First-principles data

* CuAsSe (space group Pnma), (100) surface, 11.6 Å film: r2SCAN surface energy 0.4 J/m²
* tetragonal AgPt2Sc (space group I4/mmm), Cd(Ag), substitution level 1/8: HSE06 density of states within about 0.4 eV of the Fermi level 0.271 states/eV per atom
* (010) monoclinic Cd2MgTe3 surface (space group Cc), 13.7 Å slab: HSE06 computed band gap 2.4 eV
* (110) tetragonal In3Te surface (space group P4/mmm), 13.9 Å slab: WC density of states within about 0.2 eV of the Fermi level 0.370 states/eV per atom
* tetragonal Co3Ru3Ta2 (space group P-4m2), Nb(Ta) (next to 8 Co and 4 Ru), substitution level 1/8: r2SCAN lattice constant a 3.762 Å, lattice constant c 7.445 Å, mean distance from the doped site to its 12 nearest neighbours 2.629 Å, change in volume per atom 0.012 %
* cubic CoC (cobalt monocarbide) (space group Fm-3m): PET-OMat-S (machine-learned potential) shear modulus (Hill average) 69.76 GPa, Young's modulus (Hill average) 195.3 GPa, elastic constant C11 538.6 GPa, elastic constant C12 218.6 GPa, elastic constant C44 36.95 GPa, Poisson's ratio (Hill average) 0.400
* (100) tetragonal SnNbY surface (space group P4/nmm), 6.2 Å slab: HSE06 work function 3.7 eV
* monoclinic Zn8Cu3Ca3 (space group C2/m), V(Zn)^0 (5-fold site), 28-atom host supercell: v2-sregTM density of states within about 0.4 eV of the Fermi level 0.439 states/eV per atom
* monoclinic AuCsI4O12 (space group C2), V(I)^0 (site 1 of 2), 36-atom host supercell, chemical potentials taken from the elemental phases: MACE-MPA-0 (machine-learned potential) formation energy 3.2 eV
* monoclinic ScAgO2 (space group C2/m): HISS median energy of the optical transitions 8.094 eV
* PbNbO3 (space group Pm-3m), neutral Pb vacancy, 40-atom cell: PBEsol+DMFT largest lasting moment of a d shell in the paramagnet 0.123 μB, largest instantaneous moment of a d shell 1.458 μB
* hexagonal VNbNa2S4 (space group P-6m2), S(Na)^0, 32-atom host supercell: AM05 (remark: doubtful) net spin moment of the cell 0.031 μB, largest spin moment on one atom 0.008 μB
* hexagonal GaInSTe (space group P-6m2), As(Te), substitution level 1/8: PBE0 (remark: doubtful) net spin moment of the cell 0.000 μB, largest spin moment on one atom 0.100 μB
* orthorhombic PtCo4Ir2 (space group Imm2): PBEsol formation energy 0.0 eV per atom
* SiP2, Se substituting for P (site 2 of 4) in a sheet, 1 in 32: HSE06 computed widest gap near the Fermi level 1.957 eV, computed gap between filled and empty levels 0.000 eV
* Si3Ge2Sn (space group I-4m2), neutral Sn vacancy, 30-atom cell: HISS computed widest gap near the Fermi level 0.303 eV, computed gap between filled and empty levels 0.303 eV
* orthorhombic GaIn3P4 (space group Pmm2), P(i)^0, 32-atom host supercell: HSE06 (remark: doubtful: a missing or small moment may come from starting with too little spin, or none) computed widest gap near the Fermi level 0.620 eV, computed gap between filled and empty levels 0.000 eV [experiment: In0.75Ga0.25P (P63mc): band gap = 1.6 eV (nanostructure, 10 K, photoluminescence assigned to band-to-band emission)]
* trigonal Zn5MgS3Te3 (space group P3m1), I(S) (next to 4 Zn), substitution level 1/9: PBEsol substitution energy 1.3 eV
* In6Al2N4As3P (space group Cm): r2SCAN volume 22 Å³ per atom
* rhombohedral Al4CoRhRu2 (space group R3m): LDA (remark: doubtful: it includes the strain energy of another functional's geometry) formation energy -0.8 eV per atom
* (100) orthorhombic Cd2STe surface (space group Pmn21), 10.9 Å slab: HSE06 ionization potential 6.1 eV
* (100) tetragonal NiFeHfSi2 surface (space group I-4m2), 7.4 Å slab: HISS (remark: doubtful) work function 4.6 eV
* (11-20) trigonal MoNbTi surface (space group P3m1), 11.2 Å slab: optB88-vdW density of states within about 0.2 eV of the Fermi level 1.222 states/eV per atom
* orthorhombic Cu4La2AsP2 (space group C2221): PBEsol volume 18 Å³ per atom